[r2SCAN meta-GGA] CaLaGaO4 (Pnma): orientation-averaged linear expansion coefficient α(300 K) = 6.5 10⁻⁶/K, mean coefficient of linear thermal expansion from 300 to 1000 K = 7.7 10⁻⁶/K, fully quasi-harmonic thermal expansion coefficient at 300 K = 6.7 10⁻⁶/K, mean Gruneisen coefficient γ(300 K) = 1.01, (∂P/∂T)_V at 300 K = 2.2 MPa/K, zero-point lattice expansion ΔV/V = 0.62 % of volume
[r2SCAN meta-GGA] full-Heusler Co2VSi: orientation-averaged linear expansion coefficient α(300 K) = 8.4 10⁻⁶/K, mean coefficient of linear thermal expansion from 300 to 1000 K = 9.3 10⁻⁶/K, fully quasi-harmonic thermal expansion coefficient at 300 K = 8.8 10⁻⁶/K, mean Gruneisen coefficient γ(300 K) = 1.79, (∂P/∂T)_V at 300 K = 6.0 MPa/K, zero-point lattice expansion ΔV/V = 0.52 % of volume
[r²SCAN+U] Ni2SiO4 spinel: orientation-averaged linear expansion coefficient α(300 K) = 5.8 10⁻⁶/K, mean coefficient of linear thermal expansion from 300 to 1000 K = 7.4 10⁻⁶/K, fully quasi-harmonic thermal expansion coefficient at 300 K = 5.9 10⁻⁶/K, mean Gruneisen coefficient γ(300 K) = 1.24, (∂P/∂T)_V at 300 K = 3.8 MPa/K, zero-point lattice expansion ΔV/V = 0.79 % of volume [measured: linear thermal expansion coefficient 9.7 10⁻⁶/K (single crystal, 296 to 973 K, single-crystal X-ray diffraction)]
[r2SCAN meta-GGA] MnFe2Sn3 (Cmmm): orientation-averaged linear expansion coefficient α(300 K) = 17.6 10⁻⁶/K, fully quasi-harmonic thermal expansion coefficient at 300 K = 19.4 10⁻⁶/K, electronic contribution to the thermal expansion coefficient = 0.1 10⁻⁶/K, mean Gruneisen coefficient γ(300 K) = 1.75, (∂P/∂T)_V at 300 K = 3.7 MPa/K, zero-point lattice expansion ΔV/V = 0.63 % of volume
[r2SCAN meta-GGA] mullite-type Bi2Al4O9: orientation-averaged linear expansion coefficient α(300 K) = 4.5 10⁻⁶/K, mean coefficient of linear thermal expansion from 300 to 1000 K = 6.1 10⁻⁶/K, fully quasi-harmonic thermal expansion coefficient at 300 K = 4.6 10⁻⁶/K, mean Gruneisen coefficient γ(300 K) = 0.66, (∂P/∂T)_V at 300 K = 1.6 MPa/K, zero-point lattice expansion ΔV/V = 0.75 % of volume
[r2SCAN meta-GGA] antiperovskite Ti3InC: orientation-averaged linear expansion coefficient α(300 K) = 7.1 10⁻⁶/K, mean coefficient of linear thermal expansion from 300 to 1000 K = 8.2 10⁻⁶/K, fully quasi-harmonic thermal expansion coefficient at 300 K = 7.3 10⁻⁶/K, electronic contribution to the thermal expansion coefficient = 0.2 10⁻⁶/K, mean Gruneisen coefficient γ(300 K) = 1.39, (∂P/∂T)_V at 300 K = 3.3 MPa/K
[r2SCAN meta-GGA] tetragonal Ta (P4_2/mnm): orientation-averaged linear expansion coefficient α(300 K) = 5.3 10⁻⁶/K, mean coefficient of linear thermal expansion from 300 to 1000 K = 5.5 10⁻⁶/K, fully quasi-harmonic thermal expansion coefficient at 300 K = 5.5 10⁻⁶/K, mean Gruneisen coefficient γ(300 K) = 1.48, (∂P/∂T)_V at 300 K = 3.3 MPa/K, zero-point lattice expansion ΔV/V = 0.15 % of volume [measured: Ta (Im-3m): Grüneisen parameter 1.69 (at normal volume (V/V0 = 1)); Ta (bcc, Im-3m): linear thermal expansion coefficient 6.6 10⁻⁶/K (298 K)]
[r2SCAN meta-GGA] La2SiO5 (C2/c): orientation-averaged linear expansion coefficient α(300 K) = 7.8 10⁻⁶/K, mean coefficient of linear thermal expansion from 300 to 1000 K = 8.9 10⁻⁶/K, fully quasi-harmonic thermal expansion coefficient at 300 K = 8.2 10⁻⁶/K, mean Gruneisen coefficient γ(300 K) = 0.80, (∂P/∂T)_V at 300 K = 1.6 MPa/K, zero-point lattice expansion ΔV/V = 0.65 % of volume